- MnFeGe (Pnma): r²SCAN average volume per atom 13.3 Å³ per atom
- monoclinic KBa$_5$BiZn$_3$Ge$_5$O$_{21}$ (P2$_1$): r²SCAN average volume per atom 16.6 Å³ per atom
- triclinic Lu$_2$Sc$_2$GaAl$_3$O$_{12}$ (P$\bar{1}$): HSE06 average volume per atom 9.8 Å³ per atom
- rhombohedral ordered Hf$_{0.2}$Ti$_{0.8}$N (R$\bar{3}$m): r²SCAN average volume per atom 10.0 Å³ per atom
- double perovskite Sr2AlTaO6 (Fm-3m): PBEsol average volume per atom 11.7 Å³ per atom
- tetragonal La$_4$Zn$_3$O$_4$TeSe$_2$S$_2$ (I$\bar{4}$m2): HSEsol average volume per atom 20.5 Å³ per atom
- Ti11Mo10Al59 (P2/m): r²SCAN average volume per atom 15.2 Å³ per atom
- orthorhombic KLa$_2$Ti$_6$Bi$_{10}$ (Fmmm): r²SCAN+rVV10 average volume per atom 27.3 Å³ per atom
- PdSc2Te2 (P-3m1): r²SCAN+rVV10 average volume per atom 27.5 Å³ per atom
- δ-AuSn (P63/mmc): r²SCAN+rVV10 average volume per atom 22.6 Å³ per atom [measured: volume = 22.35 Å³/atom (diffraction)]
- monoclinic AlSi$_{29}$C$_{29}$N (Cm): r²SCAN average volume per atom 10.3 Å³ per atom
- beta-sodium vanadium trioxide (Pnma): r²SCAN average volume per atom 14.4 Å³ per atom [measured: volume = 13.85 Å³/atom (diffraction)]